First-principles data

Formula & Space group & Case & Method & Remark & Result & measured \\
\hline
CdBiS$_{2}$Br(100) surface & C2/m, No. 12 & 6.6 Å film & PBEsol & - & electron affinity 4.09 eV & - \\
NaAuSe(11-20) surface & P6$_{3}$/mmc, No. 194 & 6.6 Å film & PBEsol & - & electron affinity 3.90 eV & - \\
HfPdSi & Pnma & neutral Pd-on-Hf antisite, 24-atom cell, from the pure elements & PET-MAD-S 1.6 (machine-learned potential) & - & formation energy 1.94 eV & - \\
AlB$_{2}$P$_{3}$ & P3m1, No. 156 & zinc substitutional on aluminum, 1 in 4 & PBE+D3 & doubtful: it includes the strain energy of another functional's geometry & substitution energy 0.39 eV & - \\
Mo2ZrTi2N5 & C2/m & - & PET-OMAD-S (machine-learned potential) & - & volume 10.1 Å³ per atom & - \\
3R-WS2 & R3m & sheet, 1 layer & rev-vdW-DF2 & - & mean distance to the nearest neighbour 2.415 Å; height between the outermost atoms 3.154 Å; lattice constant a 3.168 Å & - \\
wurtzite HgS & P6$_{3}$mc, No. 186 & - & r²SCAN & - & volume 26.2 Å³ per atom & HgS (F-43m): volume 25.05 Å³/atom (diffraction) \\
CoZn & P6/mmm & - & PET-OMat-S (machine-learned potential) & - & formation energy 0.08 eV per atom & - \\
1T-TiSe$_{2}$ & - & two-dimensional crystal, 2 layers & r2SCAN+D3(BJ) & doubtful & work function 5.45 eV & - \\
In$_{4}$GaPAs$_{4}$(11-20) surface & R3m, No. 160 & 6.3 Å film & PBEsol & - & electron affinity 4.63 eV & - \\
HfRu2IrO8 & Pmmm & neutral O vacancy (next to 1 Hf and 2 Ru), 24-atom cell, from the pure elements & PBEsol & doubtful: it includes the strain energy of another functional's geometry & formation energy 4.12 eV & - \\
SiO$_{2}$ & P6$_{3}$22, No. 182 & - & MACE-MPA-0 (machine-learned potential) & - & formation energy -2.98 eV per atom & SiO2 (α-tridymite): formation enthalpy -909.06 kJ/mol (298 K) \\
FePtGa$_{2}$(110) surface & P4/mmm, No. 123 & 6.3 Å film & PBEsol & doubtful & density of states within about 0.2 eV of the Fermi level 1.029 states/eV per atom & - \\
MgZn$_{3}$O$_{4}$ & Cm, No. 8 & - & PBE+D3 & doubtful: it includes the strain energy of another functional's geometry & formation energy -1.78 eV per atom & - \\
Sc3Cd2AgSn3 & Amm2 & - & PBE & doubtful & density of states within about 0.4 eV of the Fermi level 0.686 states/eV per atom & - \\
MnCo$_{6}$Pt & P4/mmm, No. 123 & - & PBEsol & doubtful & density of states within about 0.4 eV of the Fermi level 1.572 states/eV per atom; spin polarisation near the Fermi level -12.20 % & - \\
CdCl2-type NiCl$_{2}$ & - & two-dimensional crystal, 3 layers & LDA & - & largest spin moment on one atom 1.412 μB & - \\
ZrGe & Pnma & (001) surface, 10.8 Å film & MACE-MPA-0 (machine-learned potential) & - & surface energy 1.46 J/m² & - \\
In$_{2}$GaSeS$_{3}$ & P3m1, No. 156 & two-dimensional crystal, 2 layers & PBEsol+D3(BJ) & doubtful & work function 3.69 eV & - \\
Mo$_{2}$S$_{3}$Se & P3m1, No. 156 & - & HSE06 & - & computed widest gap near the Fermi level 1.230 eV; computed gap between filled and empty levels 1.230 eV & Mo2S3Se (alloy, P63/mmc): optical gap 1.79 eV (1 layer, photoluminescence) \\
Sn$_{4}$S$_{4}$SeTe$_{3}$ & R3m, No. 160 & - & LDA & - & density of states within about 0.4 eV of the Fermi level 0.282 states/eV per atom & - \\
Ge$_{13}$Si$_{3}$ & Cm, No. 8 & neutral vacant germanium site (site 12 of 13), 32-atom cell & PBE & - & mean outward shift of the defect site's first shell of neighbours -0.609 Å; largest shift of a host atom 2.241 Å & - \\
Al4SbAs3 & P-43m & neutral Sb vacancy, 32-atom cell & r²SCAN & doubtful & net spin moment of the cell 1 μB & - \\
hcp Pb & P63/mmc & (10-10) surface, 14.9 Å film & PBEsol & - & density of states within about 0.2 eV of the Fermi level 0.476 states/eV per atom & - \\
TaWN$_{2}$ & Pmn2$_{1}$, No. 31 & - & PBEsol & - & lattice constant a 3.057 Å; lattice constant b 5.143 Å; lattice constant c 6.184 Å; density 13.42 g/cm³; mean distance to the nearest neighbour 1.972 Å; shortest distance between two atoms 1.932 Å & - \\
Ge$_{11}$Si & P3m1, No. 156 & gallium substitutional on germanium (site 9 of 11), 3.03% Ga & PBEsol & - & lattice constant a 4.010 Å; lattice constant c 19.56 Å; mean distance from the doped site to its 4 nearest neighbours 2.438 Å; change in volume per atom -0.036 % & - \\
TaNbP$_{2}$ & Cm, No. 8 & tellurium substitutional on phosphorus (site 3 of 6), 1 in 18 & r²SCAN & - & lattice constant a 15.28 Å; lattice constant b 3.346 Å; lattice constant c 10.08 Å; mean distance from the doped site to its 6 nearest neighbours 2.673 Å; change in volume per atom 1.834 % & - \\
Al2Si2O7 & C2/c & (001) surface, 8.8 Å film & SevenNet-0 (machine-learned potential) & - & surface energy 1.30 J/m² & - \\
NbSeTe & P-3m1, No. 164 & - & PBE+D3(BJ) & - & volume 23.2 Å³ per atom & - \\
α-GeSe & Pnma, No. 62 & two-dimensional crystal, 1 layer & LDA & - & electron affinity 3.54 eV & GeSe (Pnma): electron affinity 4.27 eV (ionisation energy less the band gap) \\
La$_{4}$Y$_{2}$O$_{9}$ & C2/m, No. 12 & - & WC & - & volume 15.2 Å³ per atom & - \\
Y$_{2}$ScAl$_{5}$N$_{8}$ & P1, No. 1 & - & LDA & - & formation energy -1.83 eV per atom & - \\